Calculated properties

DFT (PBEsol) gives Cs₂AgBiF₆ in Fm-3m a lattice constant a of 9.318 angstrom. r2SCAN meta-GGA predicts that a W atom occupying a Nb lattice site (WNb) (site 1 of 3) in ordered NbAs₀.₇₅P₀.₂₅ in C2 (1 out of 16) has a lattice constant a of 4.840 angstrom, a lattice parameter b of 11.64 angstrom, a length of lattice vector c of 4.841 angstrom, an average bond length at the dopant site (6 nearest neighbors) of 2.577 angstrom and an atomic volume change ΔΩ/Ω0 of -0.635 %. DFT (PBEsol) predicts that Na₂HgSn in F-43m has a lattice constant a of 7.202 angstrom. DFT (PBEsol) predicts that MgCdW2O8 in P2 has a lattice constant a of 4.853 angstrom, a lattice parameter b of 5.804 angstrom, a length of lattice vector c of 5.020 angstrom, a ρ of 7.428 g/cm^3, a mean nearest-neighbour (NN) spacing of 1.898 angstrom and an avg. distance from Cd to its 6 NNs of 2.252 angstrom. DFT (PBEsol) predicts that HfTi2N3 in I4/mmm has a lattice constant a of 3.060 angstrom, a length of lattice vector c of 12.99 angstrom, a ρ of 8.639 g/cm^3, a mean nearest-neighbour (NN) spacing of 2.088 angstrom and a minimum atomic pair distance r_min of 2.050 angstrom. DFT (PBE) gives VTiO₄ in Cmmm a lattice constant a of 6.518 angstrom, a lattice parameter b of 6.577 angstrom, a length of lattice vector c of 2.906 angstrom, a ρ of 4.340 g/cm^3, a mean nearest-neighbour (NN) spacing of 1.937 angstrom and a minimum atomic pair distance r_min of 1.928 angstrom. PBE+D3(BJ) gives Cl substituting for Se (site 1 of 3) in TaMoSSe3 in P3m1 (under +1% of biaxial strain in the (0001) plane, 8.33% Cl) a lattice constant a of 3.354 angstrom, a length of lattice vector c of 12.50 angstrom, an average bond length at the dopant site (3 nearest neighbors) of 2.576 angstrom and an atomic volume change ΔΩ/Ω0 of 0.377 %. DFT (PBE) gives S substituting for As in CuAu-I ordered InGaAs2 in P-4m2 (1 in 16) a lattice constant a of 4.223 angstrom, a length of lattice vector c of 5.994 angstrom, an average bond length at the dopant site (4 nearest neighbors) of 2.610 angstrom and an atomic volume change ΔΩ/Ω0 of 0.326 %. DFT (PBEsol) predicts that InGaAlN3 in P3m1 has a lattice constant a of 3.263 angstrom and a length of lattice vector c of 16.09 angstrom. DFT (PBE) predicts that a Cd atom occupying an Al lattice site (CdAl) in Hf₅Al₂C₃ in C2/m (1 out of 6) has a lattice constant a of 5.694 angstrom, a lattice parameter b of 3.288 angstrom, a length of lattice vector c of 17.25 angstrom, an average bond length at the dopant site (12 nearest neighbors) of 3.182 angstrom and an atomic volume change ΔΩ/Ω0 of 0.944 %. DFT (PBEsol) predicts that a Ta atom occupying a Ru lattice site (TaRu) in KLaRu₂O₆ in Amm2 (1 out of 6) has a lattice constant a of 7.459 angstrom, a lattice parameter b of 3.188 angstrom, a length of lattice vector c of 10.24 angstrom, an average bond length at the dopant site (6 nearest neighbors) of 1.999 angstrom and an atomic volume change ΔΩ/Ω0 of 1.497 %. DFT (PBEsol) predicts that a (100) film of OsSb2 (about 9 Å thick) has a lattice constant a of 3.205 angstrom, a lattice parameter b of 6.691 angstrom, a mean nearest-neighbour (NN) spacing of 2.569 angstrom and a thickness excluding van der Waals radii of 8.248 angstrom. DFT (PBEsol) gives Hf₂Zr₂CN₃ in P-3m1 a lattice constant a of 3.167 angstrom and a length of lattice vector c of 10.88 angstrom. DFT (PBEsol) gives a Mn atom occupying a W lattice site (MnW) in tungsten digermanide in I4/mmm (1 out of 9) a lattice constant a of 3.296 angstrom, a length of lattice vector c of 8.178 angstrom, an average bond length at the dopant site (10 nearest neighbors) of 2.676 angstrom and an atomic volume change ΔΩ/Ω0 of -0.874 %. DFT (PBEsol) predicts that Sb substituting for Ge (site 4 of 10) in Ge5Si3 in P3m1 (10% Sb) has a lattice constant a of 3.985 angstrom, a length of lattice vector c of 26.18 angstrom, an average bond length at the dopant site (4 nearest neighbors) of 2.612 angstrom and an atomic volume change ΔΩ/Ω0 of 3.396 %. PBE+D3(BJ) gives 3R-niobium disulphide a lattice constant a of 3.299 angstrom, a length of lattice vector c of 17.64 angstrom, a ρ of 4.703 g/cm^3, a mean nearest-neighbour (NN) spacing of 2.465 angstrom and a mean interlayer d-spacing of 5.881 angstrom. Experiment gives NbS2 (R3m) a = 3.33, c = 17.81 Å (3R) and a density of 4.4 g/cm³ (rhombohedral, 298 K). DFT (PBEsol) gives lanthanum oxyselenide in P-3m1 a lattice constant a of 4.050 angstrom and a length of lattice vector c of 7.097 angstrom. When La2O2Se (P-3m1) is measured, a = 4.07, c = 7.124 Å (hexagonal La2O3 type). DFT (PBE) predicts that an As atom occupying a S lattice site (AsS) in MgPbSSe in R3m (1 out of 7) has a lattice constant a of 4.046 angstrom, a length of lattice vector c of 20.25 angstrom, an average bond length at the dopant site (3 nearest neighbors) of 2.796 angstrom and an atomic volume change ΔΩ/Ω0 of 0.275 %. PBE+D3(BJ) gives zirconium trichloride in P6₃/mcm a lattice constant a of 6.331 angstrom and a length of lattice vector c of 6.007 angstrom. Measurements on it find a = 6.38 Å (β-TiCl3 type, X-ray diffraction). DFT (PBEsol) gives a P atom occupying an O lattice site (PO) (site 4 of 4) in CuGaW₂O₈ in P2 (1 out of 16) a lattice constant a of 4.745 angstrom, a lattice parameter b of 6.732 angstrom, a length of lattice vector c of 4.814 angstrom, an average bond length at the dopant site (3 nearest neighbors) of 2.277 angstrom and an atomic volume change ΔΩ/Ω0 of 19.97 %. DFT (PBE) gives ordered Ta₀.₅Nb₀.₅Al₃ in C2/m a lattice constant a of 9.422 angstrom, a lattice parameter b of 3.854 angstrom and a length of lattice vector c of 7.709 angstrom. DFT (PBE) gives a Ta atom occupying a Zr lattice site (TaZr) in SiZrO₄ in I-4m2 (ε_biaxial = -3.6%, strain plane (001) in the ordered-cell basis, doping level 1/5) a lattice constant a of 3.618 angstrom, a length of lattice vector c of 10.26 angstrom, an average bond length at the dopant site (4 nearest neighbors) of 1.946 angstrom and an atomic volume change ΔΩ/Ω0 of -0.539 %. r2SCAN meta-GGA gives PbZnO₂ in P2₁/m a lattice constant a of 5.204 angstrom, a lattice parameter b of 3.680 angstrom, a length of lattice vector c of 7.134 angstrom, a ρ of 7.548 g/cm^3, a mean nearest-neighbour (NN) spacing of 2.032 angstrom and a ∠(a, c) of the conventional cell of 101.2 degrees. DFT (PBEsol) predicts that a Bi atom occupying a Ca lattice site (BiCa) in cotunnite-type calcium hydride in Pnma (1 out of 8) has a lattice constant a of 5.701 angstrom, a lattice parameter b of 3.598 angstrom, a length of lattice vector c of 6.706 angstrom, an average bond length at the dopant site (9 nearest neighbors) of 2.479 angstrom and an atomic volume change ΔΩ/Ω0 of 0.391 %. r2SCAN meta-GGA predicts that cubic dititanium carbide has a lattice constant a of 8.628 angstrom. Experiment gives Ti2C (Fd-3m) a = 8.6 Å (ordered carbon vacancies, 33 at.% C). DFT (PBE) predicts that Cl substituting for B (next to 6 Cr and 3 Ti) in TiCrB in P-62m (16.7% Cl) has a lattice constant a of 6.159 angstrom, a length of lattice vector c of 3.107 angstrom, an average bond length at the dopant site (9 nearest neighbors) of 2.351 angstrom and an atomic volume change ΔΩ/Ω0 of 2.655 %. DFT (PBEsol) gives a Zn atom occupying a Fe lattice site (ZnFe) in HFeO₂ in Pmn2₁ (1 out of 8) a lattice constant a of 2.808 angstrom, a lattice parameter b of 4.228 angstrom, a length of lattice vector c of 4.722 angstrom, an average bond length at the dopant site (6 nearest neighbors) of 2.030 angstrom and an atomic volume change ΔΩ/Ω0 of 2.563 %. DFT (PBE) gives Sb substituting for Ge in Ge3Si3N8 in P-6 (1 in 6) a lattice constant a of 7.998 angstrom, a length of lattice vector c of 3.050 angstrom, an average bond length at the dopant site (4 nearest neighbors) of 2.064 angstrom and an atomic volume change ΔΩ/Ω0 of 3.320 %. r2SCAN meta-GGA predicts that WSiC2 in P3m1 has a lattice constant a of 3.096 angstrom and a length of lattice vector c of 16.68 angstrom. DFT (PBE) predicts that ordered Ta₀.₅Nb₀.₅C in Pmm2 has a lattice constant a of 2.878 angstrom, a lattice parameter b of 3.054 angstrom, a length of lattice vector c of 5.291 angstrom, a ρ of 10.63 g/cm^3, a mean nearest-neighbour (NN) spacing of 2.272 angstrom and an avg. distance from C to its 6 NNs of 2.276 angstrom. DFT (PBEsol) predicts that CaCdC₂O₆ in R-3 has a lattice constant a of 4.986 angstrom and a length of lattice vector c of 16.49 angstrom. DFT (PBE) gives dihafnium sulfide in P6₃/mmc a lattice constant a of 3.386 angstrom, a length of lattice vector c of 11.81 angstrom, a ρ of 11.02 g/cm^3, a mean nearest-neighbour (NN) spacing of 2.632 angstrom and a minimum atomic pair distance r_min of 2.632 angstrom. Experiment gives Hf2S (P63/mmc) a = 3.37, c = 11.79 Å (X-ray diffraction) and a density of 11 g/cm³ (x-ray).